| Crystal | Symmetry | System | Theory | Remark | Result | experimental value |
|---|---|---|---|---|---|---|
| InGaAsSb | Pmm2 | (100) surface, 19.7 Å film | PBE | - | electron affinity 4.37 eV | - |
| cubic perovskite SrCrO3 | - | neutral vacancy on the Sr sublattice, 40-atom cell, from the pure elements | PBE | - | formation energy 6.40 eV | - |
| ordered Si0.5Ge0.25Sn0.25 | P3m1 | - | PET-MAD-S 1.6 (machine-learned potential) | - | formation energy 0.14 eV per atom | - |
| NaNO2 | Imm2 | (010) facet, 5.4 Å film | HSE06@PBE | - | ionization potential 7.67 eV | - |
| BSbO4 | I-4 | (100) facet, 7.2 Å film | PBEsol | - | ionization potential 6.53 eV | - |
| TaMoS4 | Pmmn | atomically thin sheet, 1 layer | PBE+D3(BJ) | - | density of states within about 0.2 eV of the Fermi level 0.445 states/eV per atom | - |
| TaNbN | P4/nmm | - | LDA | - | density of states within about 0.2 eV of the Fermi level 0.541 states/eV per atom | - |
| pyrite-type PtSb2 | Pa-3 | neutral vacancy on the Sb sublattice, 24-atom cell, Pt-rich | r2SCAN | - | formation energy 1.94 eV | - |
| GeSc2SeTe3 | Imm2 | (010) facet, 8.8 Å film | PBE | - | mean distance to the nearest neighbour 2.722 Å; distance between the film's outermost nuclei 6.387 Å; shortest distance between two atoms 2.594 Å | - |
| PtS2 | P-3m1 | atomically thin sheet, 3 layers | HSE03 | - | computed band gap 0.96 eV | PtS2 (P-3m1): optical gap 1.6 eV (nanostructure, 1 layer) |
| HfPtSSe3 | Cm | atomically thin sheet, 4 layers | PBE+D3(BJ) | doubtful | ionization potential 5.11 eV | - |
| ZrTaS2Se2 | Pm | - | r²SCAN+D3(BJ) | - | lattice constant a 6.048 Å; lattice constant b 3.552 Å; lattice constant c 6.191 Å; density 6.170 g/cm³; mean distance to the nearest neighbour 2.528 Å; β of the conventional cell 90.31 ° | - |